Computed values

Formula; Space group; System; Method; Remark; Calculated electronic band gap [eV]; lab value
Zr18B36C; #65; ISPIN = 1; r2SCAN meta-GGA; -; 0.00; -
CuTlPS3; #14; -; HSE06 hybrid DFT; -; 2.98; -
CuBe2GaS4; I-4; -; HSE06 hybrid DFT; -; 3.36; -
Mg4Al3Os(HPO4)4(PO4)4·8H2O; P1; -; HSE06 hybrid DFT; -; 2.54; -
Mg56GeSi7N48; F222; -; HSE06 hybrid DFT; -; 2.78; -
AgTi8O40S7; #1; -; HSE06 hybrid DFT; -; 2.57; -
Cs2TeSe4; C2/m; -; HSE06 hybrid DFT; -; 1.66; -
Ag2HgGeTe4; I-4; -; HSE06 hybrid DFT; -; 0.55; -
β-V2O5; P21/m; -; r²SCAN+rVV10; -; 1.80; V2O5 (orthorhombic, Pmmn): optical gap 2.2 eV (single crystal, optical absorption edge)
FeSiAsO6; #163; -; HSE06 hybrid DFT; -; 3.46; -
ordered Hf0.2Zr0.8N; #87; -; r2SCAN meta-GGA; -; 0.00; -
Ac5Rh2O12; C2/m; -; HSE06 hybrid DFT; -; 0.12; -
Sb2TeS2; Pnma; -; G0W0 with spin-orbit coupling; -; 1.15; -
GdNa3I3Cl3; #146; -; HSE06 hybrid DFT; -; 4.17; -
InCu2BS4; #121; -; an optimally tuned hybrid with spin-orbit coupling; -; 1.57; -
Mn-Co-Ni-Sn compound MnCoNiSn; #129; -; r2SCAN meta-GGA; -; 0.00; -
inverse spinel TiMg2O4; #74; -; HSE06 hybrid DFT; -; 4.36; -
Ca23Hf4MoO32; Cmmm; -; r2SCAN meta-GGA; -; 0.56; -
Ba3CaO4; Amm2; -; HSE06 hybrid DFT; -; 3.75; -
ordered Sn0.25Si0.75; #115; -; r²SCAN+rVV10; -; 0.34; -
OsSbTe; #14; -; r²SCAN+rVV10; -; 1.13; -
Li5Cu2Ge2; P-3m1; -; r²SCAN+rVV10; -; 0.00; -
lanthanum bismuth oxide La10Bi8O27; #1; -; HSE06 hybrid DFT; -; 2.31; -
NbSbO4; #2; -; HSE06 hybrid DFT; -; 3.46; NbSbO4 (Pna21): band gap 3.1 eV (powder, diffuse reflectance)
Li-Au-Ga compound LiAu3Ga3; #148; -; r2SCAN meta-GGA; -; 0.00; -
lithium aluminum chloride LiAlCl4; #14; -; DD-r²SCANH; -; 9.36; -
BiPtS; P213; -; HSE06 with spin-orbit coupling; -; 0.00; -
chalcopyrite CuBSe2; #122; -; DFT (PBEsol); -; 1.35; -
CsSnS3; P-1; start: r²SCAN; GW (G₀W₀@r²SCAN); -; 3.42; band gap 2.44 eV (triclinic)
HfAgGa; P-6m2; -; r2SCAN meta-GGA; -; 0.00; -
BaAu2S2; I41/amd; -; HSE06 hybrid DFT; -; 2.56; band gap 2.49 eV
Sn3Te2Se; #164; -; r²SCAN+rVV10; without spin-orbit coupling; 0.00; -